## VBGe2 (P3m1, No. 156)
r²SCAN results
calculated band gap: 0.00 eV

## ZrS2, two-dimensional crystal, fixed SnS2 cell
MS2 results
ionization energy: 6.69 eV

## cubic ReO3, at 5 gigapascals
AM05 results
calculated band gap: 0.00 eV
measured: ReO3 (Pm-3m) at ambient pressure: band gap 0 eV (a metal, no gap)

## VWSi4 (Cmmm, No. 65), -1% uniaxial strain parallel to [100]
r²SCAN results
lattice constant a: 4.444 Å
lattice constant b: 7.795 Å
lattice constant c: 4.485 Å
density: 7.420 g/cm³
mean distance to the nearest neighbour: 2.562 Å
shortest distance from V to its first shell of neighbours: 2.578 Å